Calculated properties

Within DFT (r2SCAN), HfMoAl in Cmcm is found to have an E_form of -0.36 eV/atom.

Within r²SCAN+rVV10, LuYTe6 in Amm2 is found to have an E_form of -1.01 eV/atom.

Within DFT (r2SCAN), KTeOF3 in P42/n is found to have an E_form of -2.30 eV/atom.

Ag3S8 in R-3 was studied in DFT (r2SCAN), where its E_form equals 0.03 eV/atom.

Within PBE0, In2AsP3O12 in P6_3 is found to have an E_form of -2.06 eV/atom.

BiAlO3 in P4mm was studied in DFT-PBEsol, where its E_form equals -2.15 eV/atom.

Zr5RuSb2 in I4/mcm was studied in r²SCAN+rVV10, where its E_form equals -0.68 eV/atom.

calcium tetraborate in R-3 was studied in r²SCAN+rVV10, where its E_form equals -2.78 eV/atom. In the lab, CaB4O7 (P21/c) shows a formation enthalpy of -798.8 kcal/mol (single crystal, 298 K).

Within r²SCAN+rVV10, NaNbOF4 in C2 is found to have an E_form of -3.27 eV/atom.

Within DFT (r2SCAN), MgTiN2 in Pmmn is found to have an E_form of -1.53 eV/atom.

Within r²SCAN+rVV10, Sr2GaGeN in P2_1/m is found to have an E_form of -0.84 eV/atom.

Within DFT (r2SCAN), Tl4BSe3Cl in R3m is found to have an E_form of -0.54 eV/atom.

Within r²SCAN+U, Bi2NiFeO6 in R3 is found to have an E_form of -1.34 eV/atom.

Na2WO4 in C2/c was studied in PBE0, where its E_form equals -2.14 eV/atom. In experiments on Na2WO4 (cubic, Fd-3m), the formation enthalpy is -1541.8 kJ/mol (298 K).

Within DFT (r2SCAN), scandium carbodiimide in R-3c is found to have an E_form of -0.87 eV/atom.

Ca3Y2Ti3O12 in Ia-3d was studied in DFT (r2SCAN), where its E_form equals -3.53 eV/atom.

Within DFT (r2SCAN), LiSrTl2 in Fm-3m is found to have an E_form of -0.34 eV/atom.

dipotassium diselenide in P-62m was studied in DFT (r2SCAN), where its E_form equals -1.12 eV/atom.

Sn2SbTe2 in Immm was studied in DFT (r2SCAN), where its E_form equals -0.16 eV/atom.

Ba3CaTi4O12 in Pmm2 was studied in DFT (r2SCAN), where its E_form equals -3.40 eV/atom.

Within hybrid DFT (HSE06), mercurous sulfate in C2 is found to have an E_form of -0.99 eV/atom. Measurements on Hg2SO4 (P2/c) find a formation enthalpy of -740 kJ/mol (298.15 K, CODATA evaluation of measurements).

Within r²SCAN+D4, YHI2 in P3m1 is found to have an E_form of -1.13 eV/atom.

TlY2Th2O6 in I4/mmm was studied in DFT (r2SCAN), where its E_form equals -3.50 eV/atom.

Within r²SCAN+rVV10, BeGe2F6 in C2 is found to have an E_form of -2.57 eV/atom.